First-principles data

Within HSE, trigonal Ba2SrGa2 (P-3m1) is found to have a ΔHf of -0.3 eV/atom.
Within WC, tetragonal CaZnSi3 (I4mm) is found to have a ΔHf of -0.2 eV/atom.
When Ni3Sn (P63/mmc) is measured, the formation enthalpy is -93.8 kJ/mol. Within DFT-LDA, Cu3Au-type Ni3Sn is found to have a ΔHf of -0.1 eV/atom.
Within HSE, tetragonal Co4Ni5 (I4/mmm) is found to have a ΔHf of -0.1 eV/atom.
Li2PbSe3 (Imm2) was studied in DFT-LDA, where its ΔHf equals -0.7 eV/atom.
Within rVV10, AuGaTe2 (P3m1) is found to have a ΔHf of 0.0 eV/atom.
Within r2SCAN+D3(BJ)-ATM, CuIn2PSe2 (I-4m2) is found to have a ΔHf of -0.5 eV/atom.
Within SevenNet-0 (machine-learned potential), tetragonal PtZnSi (P4/nmm) (remark: doubtful: it relaxed to a cell whose proportions differ from the given one's by over 8%) is found to have a ΔHf of -0.5 eV/atom.